formula; symmetry; case; functional; remark; result; expt.
F₃P; No. 40; -; HSE06+D3; -; calculated lowest direct bandgap 7.517 eV; -
double perovskite Ba₂O₆SbY; No. 225; -; r²SCAN; -; calculated lowest direct bandgap 4.682 eV; -
MgSiN2; I-42d; on the lattice of CdSiN2; r2SCAN50; -; calculated lowest direct bandgap 7.731 eV; MgSiN2 (Pna21): smallest direct gap 6.35 eV (film, optical transmittance)
sodium scandium sulfide NaScS₂; No. 164; -; HSE06; -; calculated lowest direct bandgap 3.597 eV; -
Ba3Sc4O9; R-3; -; evGW@r2SCAN; -; calculated lowest direct bandgap 6.029 eV; -
barium strontium oxide Ba₂SrO₃; No. 71; -3% strain applied along the [010] axis; r2SCAN+D3(BJ)-ATM; -; calculated lowest direct bandgap 2.271 eV; -
ordered Al₀.₂₅Ga₀.₇₅P₀.₇₅As₀.₂₅; No. 160; -; HSE06; -; calculated lowest direct bandgap 2.272 eV; -
AlCuSe₄Si; No. 82; -; DD-r2SCANH; -; calculated lowest direct bandgap 3.466 eV; -
zinc-blende MgTe; -; biaxial ε∥ = -2%, (111) plane; DD-r2SCANH; -; calculated lowest direct bandgap 3.946 eV; unstrained MgTe (F-43m): band gap 3.6 eV
ordered HgSi₀.₅Ge₀.₅P₀.₅As₁.₅; No. 1; -; PBE0; -; calculated lowest direct bandgap 0.967 eV; -
Sn3S2Se4; P3m1; -0.5% uniaxial strain along [0001]; HSE06+D3(BJ); -; "calculated lowest direct bandgap 1.701 eV; E(ε) − E(0) 0.068 meV atom⁻¹; uniaxial tensile stress (negative in compression) -0.189 GPa"; -
YLuV2Se8; I-4; +0.75% biaxial strain in the (001) plane; BLYP; -; calculated lowest direct bandgap 0.192 eV; -
AlIO₆Ra; No. 149; -; WC; -; calculated lowest direct bandgap 2.899 eV; -
GeO₆Sc₂Zn; No. 146; under +3.6% shear between [11-20] and [1-100]; LDA; -; calculated lowest direct bandgap 3.403 eV; -
LiIrS2; P3m1; -; HSE06; -; calculated lowest direct bandgap 2.487 eV; -
ordered Sn₀.₅Si₂.₅P₄; No. 6; -; HSE06; doubtful: the cells may differ in a second way, such as a distortion that only some of them made, so their differences needn't come from the stated change; calculated lowest direct bandgap 0.623 eV; -
ordered AgNa₀.₅Li₀.₅ZnSe₂; No. 21; -; HSE06; -; calculated lowest direct bandgap 2.248 eV; -
ordered Ga₀.₂₅Al₀.₇₅N; No. 160; -; HSE06; -; calculated lowest direct bandgap 4.479 eV; Ga0.25Al0.75N (alloy, wurtzite, P63mc): band gap 5.25 eV (film, 300 K, deep-UV photoluminescence)
barium lutetium silver selenide BaLuAgSe₃; No. 63; -; HSE06; -; calculated lowest direct bandgap 2.401 eV; -
ordered Sn₀.₅Ge₀.₅O₂; No. 119; -; DSH; -; calculated lowest direct bandgap 4.992 eV; -
Sn4SSeTe2; R3m; +3.6% biaxial strain in the (11-20) plane, other dimensions held; mBJ; doubtful: the cells may differ in a second way, such as a distortion that only some of them made, so their differences needn't come from the stated change; calculated lowest direct bandgap 0.682 eV; -
ordered ZnS₀.₈Te₀.₂; No. 156; -; PBEsol; doubtful: the gap is so narrow that the bands may be crossed or inverted; calculated lowest direct bandgap 0.137 eV; -
Sc2Cl2I3Br; P1; -; HSE06+D3(BJ); -; calculated lowest direct bandgap 3.092 eV; -
scandium tungsten nitride ScWN₃; No. 40; -; evGW0@PBEsol; -; calculated lowest direct bandgap 2.737 eV; -
lutetium indium sulfide Lu₃InS₆; No. 146; -; r2SCAN+D3(BJ); -; calculated lowest direct bandgap 2.528 eV; -
gold aluminum sulfide AuAlS₂; No. 13; +0.75% strain applied along the [001] axis; HSE06; -; "calculated lowest direct bandgap 2.271 eV; E(ε) − E(0) 0.389 meV atom⁻¹; uniaxial tensile stress (negative in compression) 0.878 GPa"; -
BrF₆Rb; No. 166; -; HSE06; -; calculated lowest direct bandgap 5.215 eV; -
As₂Ga₄NSb; No. 121; under 0.5 GPa; B1WC; -; calculated lowest direct bandgap 1.254 eV; -
chalcopyrite BCuSe₂; -; -; revTPSS; -; calculated lowest direct bandgap 1.446 eV; -
rubidium silver telluride RbAg₃Te₂; No. 164; -; RS-DDH; -; calculated lowest direct bandgap 3.123 eV; -
thallium niobium oxide TlNbO₃; No. 160; -; HSE06; -; calculated lowest direct bandgap 2.746 eV; -
RbNa₂Bi intermetallic; No. 225; -; LDA; doubtful: the gap is so narrow that the bands may be crossed or inverted; calculated lowest direct bandgap 0.082 eV; -